Computed values

DFT (PBEsol) gives a nanosheet of Hf1 Se2 Te2 V1 (+2% uniaxial strain along a shortest lattice vector) a near-Fermi-level density of states (DOS, window half-width ≈ 0.2 eV) of 0.586 states/eV per atom, a spin polarisation in the vicinity of the Fermi level of 74.79 % and a largest local magnetic moment (spin contribution) of 1.484 μB.
DFT (r2SCAN) gives hexagonal C2 Si1 Zr1 (#186) a volume per atom of 13.4 Å³/atom.
r²SCAN+D3(BJ) gives monoclinic Bi1 Sb1 Se1 Te2 (#8) (+4.5% biaxial strain in the (001) plane) an E$_{strained}$ − E$_{unstrained}$ of 18.16 meV per atom and a mean in-plane stress (negative in compression) of 1.837 GPa.
As measured, SnO2 (cassiterite, P42/mnm) has a static permittivity of 13 (natural mineral, dielectric-liquid separation method). DFT (PBE) predicts that trigonal tin dioxide (#154) has a total (electronic + ionic) dielectric constant of 7.6.
hybrid DFT (HSE06) gives TiSiC2 (R3m) (+2% uniaxial strain along [0001]) a calculated band gap of 1.94 eV.
DFT (PBEsol) gives monoclinic Au1 Cu2 O4 Sb1 (#10) (remark: doubtful) a formation energy of -0.53 eV atom⁻¹.
DFT (r2SCAN) gives trigonal Ba5 Fe2 O14 V3 (#164) a largest local magnetic moment (spin contribution) of 3.850 μB.
DFT (PBE) gives rhombohedral ordered Mg$_{0.2}$Zn$_{0.8}$S (#160) (+3% biaxial strain in the (0001) plane, other dimensions held) an electron effective mass of 0.18 m₀.
DFT (PBE) predicts that tetragonal Ca1 Pb1 S2 (#123) has a bulk modulus B of 55 GPa.
In the lab, NiS (phase not stated) shows a density of 5500 kg/m³, or 5.5 g/cm³. DFT (PBEsol) predicts that cubic nickel(II) sulfide (#225) has a calculated density of 5.976 g/cm³, a nearest-neighbor distance averaged over all atoms of 2.327 Å, a unit-cell parameter a of 4.655 Å and a S-site bond length averaged over the 6 nearest neighbours of 2.327 Å.
DFT (PBE) gives a sheet of IrMoS4 a magnetic moment of 0.16 Bohr magnetons per atom.
SevenNet-l3i5+D3(BJ) (machine-learned potential) gives tetragonal scandium arsenate (#82) a formation energy of -2.13 eV atom⁻¹.
DFT (PBE) gives trigonal ordered ZnS$_{0.5}$Te$_{0.5}$ (#156) (P3m1 order with 38% unlike pairs) a formation energy of -0.57 eV atom⁻¹.
GFN1-xTB (tight binding) predicts that trigonal Ge3 Si8 Sn1 (#156) (-1% uniaxial strain along [0001]) (remark: doubtful: the gap is so narrow that the bands may be crossed or inverted) has a calculated band gap of 0.09 eV.
r²SCAN+D3(BJ) predicts that monoclinic Bi3 Sb1 Te6 (#6) (-2.4% uniaxial strain along [100]) has a volume per atom of 34.2 Å³/atom.
HSE06@PBE gives orthorhombic aluminum niobate (#65) (+2% uniaxial strain along [001]) a calculated lowest direct band-gap energy E$_{dir}$ of 3.568 eV.
As measured, CdS (F-43m) has a volume of 24.81 Å³/atom (diffraction). DFT (r2SCAN) gives hexagonal cadmium sulfide (#186) a volume per atom of 25.5 Å³/atom.
MACE-MPA-0 (machine-learned potential) predicts that trigonal ordered Hf$_{0.5}$Zr$_{0.5}$N (#164) (+1.5% uniaxial strain along [11-20]) has a volume per atom of 12.1 Å³/atom.
DFT (PBEsol) gives RhCu3 (Cmmm) a near-Fermi-level density of states (DOS, window half-width ≈ 0.2 eV) of 0.718 states/eV per atom and an avg. Fermi velocity v$_F$ of 3.845 10⁵ m/s.
DFT (PBE) gives tetragonal Cl1 F1 Li2 (#123) (+3% uniaxial strain along [100], other dimensions held) a nearest-neighbor distance averaged over all atoms of 2.320 Å, a shortest bond length from Li to its first coordination sphere of 2.320 Å and a longest center-to-vertex distance in the Li coordination polyhedron of 2.421 Å.
DFT (PBEsol) gives cubic barium hexaboride (#221) (-3.6% biaxial strain in the (110) plane) (remark: doubtful; without LO-TO splitting) a highest Γ-point phonon frequency of 1245 cm⁻¹.
DFT (PBE) gives tetragonal ordered Sn$_{0.2}$Si$_{0.8}$C (#119) (remark: doubtful) a hole effective mass m$_h$* harmonically averaged over directions of 0.527 m₀.
DFT (PBE) predicts that B2 TiRu (-0.8% biaxial strain in the (110) plane) (remark: without LO-TO splitting) has a highest Γ-point phonon frequency of 226 cm⁻¹.
DFT (r2SCAN) predicts that Co4HfZrSi4 (C2/m) (+2% biaxial strain in the (010) plane) has a longest center-to-vertex distance in the Zr coordination polyhedron of 3.115 Å and an out-of-plane strain normal to (010) of -1.467 %.